First-principles data

Within r²SCAN, the (110) surface of B4CO4 (I-4) (12.1 Å film) is found to have a calculated energy gap of 4.77 eV.
Ti₆CSb₂ (Fm-3m, no. 225) was studied in r2SCAN+D3(BJ)+SOC, where its N(E) within ~0.2 eV of EF equals 0.938 states/eV per atom.
Within r²SCAN, a (010)-oriented TaMoSi surface (Ima2, no. 46) (d_slab = 9.0 Å) is found to have a surface energy of 3.13 J/m^2.
Within vdW-DF3-opt2, a (100)-oriented Ti₂Co₂Al surface (P4/mbm, no. 127) (d_slab = 13.5 Å) is found to have a N(E) within ~0.2 eV of EF of 0.688 states/eV per atom.
Within r2SCAN+D3(BJ), a (11-20)-oriented Hf₂ZnC surface (R-3m, no. 166) (d_slab = 8.1 Å) is found to have a work function φ of 3.26 eV.
Within r²SCAN, a neutral S-on-Ag antisite (SAg) in BaLaAgS₃ (P2₁/m, no. 11) (24-site supercell) is found to have a M_tot per cell of 1 μ_B and a largest local magnetic moment (spin contribution) of 0.237 μ_B.
A neutral Ag-on-Ba antisite (AgBa) in Ba₂AgAuSb₂ (P-6m2, no. 187) (24-site supercell) was studied in OFR2, where its N(E) within ~0.4 eV of EF equals 0.184 states/eV per atom.
a (100)-oriented Ca₆ZnAl surface (I4/mmm, no. 139) (d_slab = 13.2 Å) was studied in PET-OMat-S (machine-learned potential), where its surface energy equals 0.47 J/m^2.
Substitutional B on the Si site (BSi) (site 4 of 4) in PtSi₄P₄ (P1, no. 1) (sublattice concentration 1/16) was studied in r²SCAN, where its calculated widest gap in the density of states around EF equals 0.365 eV and its calculated ε(lowest unoccupied) − ε(highest occupied) equals 0.000 eV.
Within HSE, Sr₄CrFeO₆ (C2/m, no. 12) (remark: not the ground state; doubtful: the run may have ended in a false, metastable or unconverged electronic or spin state) is found to have a calculated energy gap of 2.19 eV.
Within HSE, substitutional C on the O site (CO) (next to 2 Sn) in Ba₃ScSn₂O₉ (P-3m1, no. 164) (sublattice concentration 1/18) is found to have a substitutional energy of 6.20 eV.
A neutral Ti vacancy in TiPdNi4 (F-43m) (24-atom cell) was studied in HSE, where its N(E) within ~0.4 eV of EF equals 0.671 states/eV per atom.
a (010)-oriented Ge₂Bi₂Se₅ surface (Cm, no. 8) (d_slab = 8.6 Å) was studied in HSE, where its VBM depth below vacuum equals 4.93 eV.
a (101)-oriented La₄RhPd surface (P4/mcc, no. 124) (d_slab = 4.7 Å) was studied in r2SCAN+SOC (remark: doubtful: it includes the strain energy of another functional's geometry), where its surface energy equals 0.72 J/m^2.
Within r²SCAN, Cu₂ZnSnSe₂Te₂ (Fmm2, no. 42) is found to have a N(E) within ~0.4 eV of EF of 0.148 states/eV per atom.
Experiment gives Sb2Se3 (orthorhombic, Pbnm setting, Pnma) an ionisation energy of 5.13 eV ((100) face, XPS valence band edge and secondary electron cut-off). A sheet of Sb2Se3 (P21/c) (1 layer) was studied in rVV10, where its VBM depth below vacuum equals 5.21 eV.
Within r²SCAN, B substituting for Si in CdSiN2 (I-42d) (1 in 8) is found to have a M_tot per cell of 1 μ_B and a largest local magnetic moment (spin contribution) of 0.114 μ_B.
Within HSE, a (100)-oriented SrCaMgAsSb surface (Cmc2₁, no. 36) (d_slab = 4.5 Å) is found to have a surface energy of 0.71 J/m^2.
Substitutional Bi on the Mo site (BiMo) in TaWMo₂N₄ (P-3m1, no. 164) (sublattice concentration 1/8) was studied in GGA-PBEsol, where its N(E) within ~0.4 eV of EF equals 0.393 states/eV per atom.
a (100)-oriented YNiCu surface (Pmma, no. 51) (d_slab = 10.0 Å) was studied in r²SCAN, where its average distance from each atom to its closest neighbor equals 2.493 Å, its vertical distance between the film's topmost and bottommost nuclei equals 8.141 Å and its min. internuclear distance equals 2.282 Å.
Within r²SCAN, a neutral Ag-on-Cu antisite (AgCu) in AgCuS₆ (P-1, no. 2) (relative to the pure elements, supercell of 32 atoms) (remark: doubtful: it includes the strain energy of another functional's geometry) is found to have a defect formation enthalpy ΔHf of 0.45 eV.
Within r²SCAN, substitutional K on the Cs site (KCs) in Cs₂PdHgCl₆ (I4/mmm, no. 139) (sublattice concentration 1/6) is found to have a lattice parameter a of 7.468 Å, a c-axis lattice parameter of 10.71 Å, an average of the 12 shortest interatomic distances from the doping site of 3.733 Å and a volume change per atom of -0.997 %.
BaSr2Mg3O6 (C2) was studied in r²SCAN, where its enthalpy of formation equals -2.83 eV/atom.
Cd₂Zn₄S₂TeSe₃ (C2, no. 5) was studied in DFT-LDA (remark: doubtful: it includes the strain energy of another functional's geometry), where its excess enthalpy over a mechanical mixture of C222 CdZn₂STe₂ and C222 CdZn₂SSe₂ equals 8.407 meV/atom.